First-principles data

bcc potassium was studied in r²SCAN, where its D(E) averaged from about 0.2 eV below to about 0.2 eV above EF equals 0.702 states/eV per atom, its average vF equals 8.991 10⁵ m/s, its Voigt–Reuss–Hill shear modulus equals 1.27 GPa, its Hill-averaged Young's modulus equals 3.39 GPa, its elastic stiffness coefficient c11 equals 3.97 GPa and its elastic stiffness coefficient c12 equals 3.20 GPa. When it is measured, the shear modulus is 1.3 GPa (bcc), the Young's modulus is 3.53 GPa (bcc, 90 K), the C11 is 4.16 GPa (6 K) and the C12 is 3.14 GPa (A2, single crystal, 298 K, adiabatic).
Ti5S2Se8 (space group P-3m1, No. 164) was studied in optB88-vdW, where its D(E) averaged from about 0.4 eV below to about 0.4 eV above EF equals 0.300 states/eV per atom.
VFe2Co (space group P4/mmm, No. 123) (under uniaxial strain of +1.5% in the [100] direction) was studied in GGA-PBE (remark: doubtful), where its theoretical band gap Eg equals 0.00 eV.
Ba2ScTaO6 (space group P4/mmm) (+1.5% uniaxial strain along [100], other dimensions held) was studied in GGA-PBEsol, where its average nearest-neighbor distance equals 2.168 angstrom, its minimum first-shell coordination distance d_min of Sc equals 2.042 angstrom and its longest Sc bond length in the first coordination shell equals 2.191 angstrom.
Within rigid-ion Morse (force field), Ca4ZnO5 (space group I4/mmm) (+1.5% uniaxial strain along [001]) is found to have a strain energy of 2.115 meV atom⁻¹ and an axial stress under uniaxial loading (tensile positive) of 3.412 GPa.
Within MACE-MPA-0 (machine-learned potential), Mg3Cu3As4 (space group P-43m, No. 215) is found to have a Voigt–Reuss–Hill shear modulus of 20.54 GPa, a Hill-averaged Young's modulus of 55.61 GPa, an elastic stiffness coefficient c11 of 82.80 GPa, an elastic stiffness coefficient c12 of 53.78 GPa and an elastic stiffness coefficient c44 of 25.92 GPa.
LuHf2Zr (space group Pmm2, No. 25) was studied in GGA-PBEsol, where its D(E) averaged from about 0.2 eV below to about 0.2 eV above EF equals 0.779 states/eV per atom and its average vF equals 2.864 10⁵ m/s.
Within GGA-PBE, La2CdTiO6 (space group Fm-3m, No. 225) (remark: doubtful) is found to have a harmonic mean of the directional hole effective masses of 0.677 m0.
Within revPBE, ScLuO3 (space group P3m1, No. 156) is found to have an average electron effective mass of 1.06 m0.
Within GGA-PBEsol, Ti3VO8 (space group C222) is found to have an E_f of -2.89 eV atom⁻¹.
Within PW91, NbTa3P4 (space group Pm) is found to have a D(E) averaged from about 0.2 eV below to about 0.2 eV above EF of 0.397 states/eV per atom.
Within GGA-PBE, MoW2N3 (space group I4/mmm, No. 139) is found to have an elastic stiffness coefficient c33 of 585.4 GPa, an elastic stiffness coefficient c44 of 123.9 GPa, a Poisson's ratio (Voigt–Reuss–Hill average) of 0.285, a vL (polycrystal) of 6.505 km/s, a polycrystalline transverse sound velocity of 3.564 km/s and a Debye temperature ΘD from the average sound velocity of 541.8 K.
Within r²SCAN, CoCu (space group P2/m, No. 10) is found to have a D(E) averaged from about 0.2 eV below to about 0.2 eV above EF of 0.538 states/eV per atom, a spin polarization near the Fermi level of -49.60 % and a maximum local spin moment of 1.915 μB.
B4N3P (space group P-6m2, No. 187) was studied in GFN1-xTB (tight binding) (remark: doubtful: it relaxed to a cell whose proportions differ from the given one's by over 8%), where its Voigt–Reuss–Hill shear modulus equals 45.76 GPa, its Hill-averaged Young's modulus equals 121.4 GPa, its elastic stiffness coefficient c11 equals 598.3 GPa, its elastic stiffness coefficient c12 equals 336.6 GPa, its elastic stiffness coefficient c13 equals 8.39 GPa and its elastic stiffness coefficient c33 equals 20.27 GPa.
Ca2TiSnO6 (space group Amm2, No. 38) was studied in r²SCANh, where its theoretical direct gap Eg,dir equals 4.613 eV.
HZO (space group Cmmm, No. 65) (under uniaxial strain of -1.6% in the [001] direction) was studied in GLLB-SC, where its theoretical band gap Eg equals 6.61 eV.
GeSi13 (space group R3m, No. 160) (+2.4% equibiaxial strain in (0001)) was studied in GGA-PBEsol, where its strain energy equals 14.81 meV atom⁻¹ and its mean in-plane normal stress in the tension-positive convention equals 4.732 GPa.
Within LDA, Mg2SnSiN4 (space group Aem2) (remark: doubtful: the cell isn't fully relaxed) is found to have an average electron effective mass of 0.27 m0.
rutile SnO2 (space group P42/mnm) (+2% biaxial strain in the (001) plane, other dimensions held) was studied in GGA-PBEsol, where its lowest zone-center optical phonon frequency (negative if imaginary) equals 127.5 cm-1.
Within r²SCAN, In2GaAlO6 (space group P-6m2, No. 187) (-2.25% equibiaxial strain in (0001)) is found to have an average electron effective mass of 0.28 m0.
Cs3NbO8 (space group I-42m) was studied in r²SCAN+D3(BJ), where its ⟨ε∞⟩ equals 2.811, its isotropically averaged refractive index n(λ → ∞) equals 1.677 and its birefringence (ne − no) equals 0.002.
BaCaTi2O6 (space group P4/mmm, No. 123) (+1% strain along [110], no Poisson relaxation) was studied in r²SCAN (remark: doubtful), where its harmonic mean of the directional hole effective masses equals 1.221 m0.
TiMoCo2 (space group Fm-3m, No. 225) was studied in PET-OMat-S (machine-learned potential), where its vL (polycrystal) equals 5.291 km/s, its polycrystalline transverse sound velocity equals 2.197 km/s and its Debye temperature ΘD from the average sound velocity equals 311.0 K.
A 2D form of TiPtS2Te2 (lattice parameters set to ZrPtS2Te2 values) was studied in GGA-PBE (remark: doubtful), where its valence band maximum below the vacuum level equals 4.69 eV.
CuPt-ordered In2PAs was studied in r²SCAN, where its atomic volume equals 27.1 A^3/atom.
Within HSE06@PBE, 1T-HfS2 (space group P-3m1) (-1% uniaxial strain along [1-100]) is found to have a theoretical band gap Eg of 1.68 eV. Experimentally, unstrained HfS2 (P-3m1) has a band gap of 2.0 eV (indirect).
TaVN2 (space group P-6m2, No. 187) (-1.2% equibiaxial strain in (10-10)) was studied in GGA-PBE, where its atomic volume equals 9.7 A^3/atom.
RbF (space group Fm-3m) (+2% uniaxial strain along [110], other dimensions held) was studied in LDA, where its strain energy equals 0.980 meV atom⁻¹ and its axial stress under uniaxial loading (tensile positive) equals 1.131 GPa.
Within GGA-PBE, In3Al2PSb4 (space group R3m, No. 160) (remark: doubtful: the result may have an error that comes from the set-up or the analysis) is found to have a mean first-shell distance at the Al site of 2.648 angstrom.
Within GGA-PBEsol, AlBiFe2O6 (space group R3, No. 146) (under uniaxial strain of +3% in the [0001] direction) is found to have a net spin moment of 0.00 Bohr magnetons per atom.
PbZnS2 (space group Cm, No. 8) was studied in rev-vdW-DF2, where its harmonic mean of the directional hole effective masses equals 0.446 m0.
Within GGA-PBE, vacancy-ordered double perovskite cesium tellurium chloride (under uniaxial strain of -0.8% in the [110] direction) is found to have a strain energy of 0.304 meV atom⁻¹ and an axial stress under uniaxial loading (tensile positive) of -0.102 GPa.